Computed values

RbNaCrO₄ [#143] by DFT (r2SCAN) → net magnetization 0.00 μB per atom
Ca2BeP2 [Ibam] by r²SCAN+rVV10 → net magnetization 0.00 μB per atom
Cs₄CuO₄ [#12] by r²SCAN+rVV10 (remark: the magnetic order is undecided) → net magnetization 0.11 μB per atom
SrAg [#62] by DFT (r2SCAN) → net magnetization 0.00 μB per atom
EuGd₂O₄ [#63] by DFT-PBE → net magnetization 1.01 μB per atom; vs observed: EuGd2O4 (Pnma): saturation moment per atom = 3 μB (powder, in a saturating field, DC magnetization down to 2 K)
Fe₂In₂O₅(OH)₂ [#164] by DFT (r2SCAN) → net magnetization 0.00 μB per atom
Fe₃Co₂Ni₉P₇ [#174] by DFT-PBEsol → net magnetization 0.12 μB per atom
MnWI₅ [#20] by r²SCAN+U+rVV10 → net magnetization 0.00 μB per atom
Cs₉Ni₈O₁₇ [#1] by r²SCAN+U (remark: the magnetic order is undecided) → net magnetization 0.21 μB per atom
NaVSi₂O₆ [#15] by r²SCAN+rVV10 → net magnetization 0.00 μB per atom
TaReOs [#40] by DFT-PBE → net magnetization 0.00 μB per atom
Ti5CuSb3 [P63/mcm] by DFT (r2SCAN) → net magnetization 0.00 μB per atom